We ran DFT-r2SCAN on La2MgZrO6 [#14] and found that its enthalpy of formation is -3.6 eV per atom.

When CuZrF6 [C2/m] is calculated with DFT-r2SCAN, the enthalpy of formation is -3.2 eV per atom.

We ran r2SCAN+rVV10 on NaMg4Bi3 [#166] and found that its enthalpy of formation is -0.4 eV per atom.

We ran r2SCAN+rVV10 on Ba4Au2AsP [#10] and found that its enthalpy of formation is -1.0 eV per atom.

We ran DFT-r2SCAN on gallium trifluoride [#227] and found that its enthalpy of formation is -2.9 eV per atom. Experimentally, GaF3 (R-3c) has a formation enthalpy of -1160 kJ/mol (298 K, thermochemical tables).

When HfZrNiRh [#216] is calculated with DFT-r2SCAN, the enthalpy of formation is -0.6 eV per atom.

We ran DFT-r2SCAN on La2MgAu4Al3 [P-4m2] and found that its enthalpy of formation is -0.8 eV per atom.

We ran DFT-r2SCAN on Ca2YbCu2O4Cl2 [I4/mmm] and found that its enthalpy of formation is -2.3 eV per atom.

We ran DFT-r2SCAN on Hf4CoGe [P4/mcc] and found that its enthalpy of formation is -0.4 eV per atom.

We ran DFT-r2SCAN on Sc3CuAl3 [#44] and found that its enthalpy of formation is -0.4 eV per atom.

When YNbNi2Sn2 [Pmn21] is calculated with DFT-r2SCAN, the enthalpy of formation is -0.6 eV per atom.

We ran DFT-r2SCAN on InNbO4 [Cmmm] and found that its enthalpy of formation is -2.5 eV per atom.

We ran DFT-r2SCAN on Fe3PdPt6 [#11] and found that its enthalpy of formation is -0.3 eV per atom.

When CoAmO3 [C2/m] is calculated with r2SCAN+U, the enthalpy of formation is -2.2 eV per atom.

When pentatungsten trisilicide [#140] is calculated with DFT-r2SCAN, the enthalpy of formation is -0.2 eV per atom. Measurements on W5Si3 (I4/mcm) find a formation enthalpy of -170 kJ/mol, or -0.22 eV/atom.

We ran DFT-r2SCAN on SmTbN2 [#166] and found that its enthalpy of formation is -1.8 eV per atom.

We ran DFT-r2SCAN on AgVS2 [#12] and found that its enthalpy of formation is -0.8 eV per atom.

We ran DFT-r2SCAN on SrCu3 [#194] and found that its enthalpy of formation is -0.1 eV per atom.

We ran DFT-r2SCAN on VNiPd2 [#139] and found that its enthalpy of formation is -0.2 eV per atom.

We ran DFT-r2SCAN on Fe2PdSe4 [#12] and found that its enthalpy of formation is -0.3 eV per atom.

We ran r2SCAN+rVV10 on Ag5Ge2Te7 [#5] and found that its enthalpy of formation is -0.1 eV per atom.

When Ti6ZnC4 [Cmcm] is calculated with DFT-r2SCAN, the enthalpy of formation is -0.8 eV per atom.

When NaLiOsBr6 [#163] is calculated with r2SCAN+rVV10, the enthalpy of formation is -0.9 eV per atom.

When HfAg2Zn [Fm-3m] is calculated with DFT-r2SCAN, the enthalpy of formation is 0.0 eV per atom.